Simulation summary

MgHF<sub>3</sub>·H<sub>2</sub>O (P1) | r2SCAN | volume 8.3 Å³ per atom
Cr<sub>3</sub>Ti<sub>2</sub>HfGe<sub>3</sub> (Pnma) | r2SCAN | volume 15.7 Å³ per atom
GaMnNi<sub>2</sub> (Fm-3m) | PBE | volume 12.2 Å³ per atom
CrAl<sub>3</sub>O<sub>6</sub> (C2/m) | r2SCAN+U | volume 9.5 Å³ per atom
GaCsTe<sub>2</sub> (I-42d) | r2SCAN | volume 40.1 Å³ per atom [lab value: GaCsTe2 (C2/c): volume = 38.40 Å³/atom (diffraction)]
K<sub>2</sub>Sr(OH)<sub>2</sub>Se·6H<sub>2</sub>O (P4mm) | r2SCAN+rVV10 | volume 9.8 Å³ per atom
(Se3S3)(Cl2)3 (R3) | r2SCAN+D4 | volume 31.1 Å³ per atom
NaCuVS3 (Pnma) | r2SCAN | volume 19.5 Å³ per atom
LiAgO (I4/mmm) | r2SCAN | volume 13.2 Å³ per atom
RuMnNa<sub>2</sub>O<sub>4</sub> (P2/m) | r2SCAN+U | volume 11.1 Å³ per atom
CuNdS<sub>2</sub> (P2<sub>1</sub>/c) | PBE | volume 20.1 Å³ per atom [lab value: volume = 19.83 Å³/atom (diffraction)]
W<sub>2</sub>TiScB<sub>6</sub> (Amm2) | r2SCAN | volume 9.6 Å³ per atom
MnPtO4 (P2/m) | r2SCAN | volume 10.0 Å³ per atom
CaLiSb (P6<sub>3</sub>/mmc) | r2SCAN | volume 24.8 Å³ per atom
Na2Sn3 (P21/m) | r2SCAN | volume 32.2 Å³ per atom
MnPrGeO<sub>5</sub> (P-1) | r2SCAN+U | volume 12.6 Å³ per atom
Co<sub>2</sub>CsO<sub>4</sub> (I-4) | r2SCAN | volume 19.1 Å³ per atom
wolframite-type MnReO4 (P2/c) | r2SCAN+U | volume 11.4 Å³ per atom
Mn<sub>2</sub>Rb<sub>2</sub>OSe<sub>2</sub> (I4/mmm) | r2SCAN | volume 23.1 Å³ per atom
Th<sub>2</sub>BrCl<sub>7</sub> (Imm2) | r2SCAN+rVV10 | volume 35.8 Å³ per atom
V<sub>7</sub>Ti<sub>2</sub>O<sub>11</sub> (P1) | r2SCAN+U | volume 10.4 Å³ per atom
KTiNbO5 (Pnma) | r2SCAN | volume 14.1 Å³ per atom
BeB2 (P6/mmm) | r2SCAN | volume 7.1 Å³ per atom
potassium neodymium copper sulfide KNd₂CuS₄ (Cmcm, No. 63) | r2SCANh | volume 24.7 Å³ per atom [lab value: volume = 24.27 Å³/atom (diffraction)]
Re<sub>3</sub>La<sub>5</sub>N<sub>11</sub> (P4/mmm) | r2SCAN | volume 13.7 Å³ per atom
IrCaO<sub>4</sub> (P2/c) | r2SCAN | volume 12.8 Å³ per atom
Mo<sub>9</sub>Ti<sub>2</sub>Zr<sub>5</sub>Si<sub>2</sub> (P3m1) | PBE | volume 17.6 Å³ per atom
Bi2ZnTiO6 (I4mm) | r2SCAN+rVV10 | volume 13.1 Å³ per atom
AlEuBO<sub>4</sub> (I-4) | r2SCAN | volume 12.1 Å³ per atom
Au<sub>2</sub>Ac (P6/mmm) | r2SCAN | volume 26.3 Å³ per atom
CuLaAs<sub>2</sub> (P4/nmm) | r2SCAN | volume 20.9 Å³ per atom
H<sub>5</sub>S<sub>7</sub>O<sub>12</sub>N<sub>3</sub> (P1) | r2SCAN+D4 | volume 14.7 Å³ per atom